{"compound": "orthorhombic GeO₂", "space_group": "Pmn2₁, orthorhombic", "system": "temperature: 300", "experimental value": "GeO2 (P42/mnm): thermal conductivity = 52.9 W/(m K) (film, 1100 nm, along c, 300 K, time-domain thermoreflectance)", "method": "Boltzmann equation in the hybrid HSE06", "mean lattice thermal conductivity at 300 K by the Boltzmann equation in HSE06 [W/(m K)]": 26.31, "lattice thermal conductivity in HSE06 at 300 K in the worst direction [W/(m K)]": 14.13, "ratio of the lattice thermal conductivity in HSE06 at 300 K in the best direction to that in the worst": 3.1, "mean width of the phonons, as a share of their frequency, in HSE06 at 300 K [%]": 0.9, "share of the lattice thermal conductivity that is tunnelling between modes at 300 K by the Boltzmann equation in HSE06 [%]": 3.55}
{"compound": "trigonal BaCaSn₂Te₂O₁₂", "space_group": "P312, trigonal", "system": "temperature: 300", "method": "Boltzmann equation in the hybrid HSE06", "mean lattice thermal conductivity at 300 K by the Boltzmann equation in HSE06 [W/(m K)]": 5.60, "lattice thermal conductivity in its worst direction at 300 K by the Boltzmann equation in HSE06 [W/(m K)]": 2.20, "ratio of the best direction's lattice thermal conductivity to the worst's at 300 K by the Boltzmann equation in HSE06": 3.32, "mean width of the phonons, as a share of their frequency, at 300 K by the Boltzmann equation in HSE06 [%]": 0.96, "share of the lattice thermal conductivity that is tunnelling between modes at 300 K by the Boltzmann equation in HSE06 [%]": 7.79}
{"compound": "NaCuO2", "space_group": "Pnma", "system": "temperature: 300", "method": "Boltzmann equation in the hybrid HSE06", "mean lattice thermal conductivity at 300 K by the Boltzmann equation in HSE06 [W/(m K)]": 9.93, "lattice thermal conductivity in its worst direction at 300 K by the Boltzmann equation in HSE06 [W/(m K)]": 1.90, "ratio of the best direction's lattice thermal conductivity to the worst's at 300 K by the Boltzmann equation in HSE06": 13.31, "mean width of the phonons, as a share of their frequency, at 300 K by the Boltzmann equation in HSE06 [%]": 2.38, "share of the lattice thermal conductivity that is tunnelling between modes at 300 K by the Boltzmann equation in HSE06 [%]": 6.41}
{"compound": "Be2SiO4", "space_group": "I-42d", "system": "temperature: 300", "method": "Boltzmann equation in the hybrid HSE06", "mean lattice thermal conductivity at 300 K by the Boltzmann equation in HSE06 [W/(m K)]": 84.77, "lattice thermal conductivity in HSE06 at 300 K in the worst direction [W/(m K)]": 83.6, "ratio of the best direction's lattice thermal conductivity to the worst's at 300 K by the Boltzmann equation in HSE06": 1.02, "mean width of the phonons, as a share of their frequency, at 300 K by the Boltzmann equation in HSE06 [%]": 0.31, "share of the lattice thermal conductivity that is tunnelling between modes at 300 K by the Boltzmann equation in HSE06 [%]": 0.80}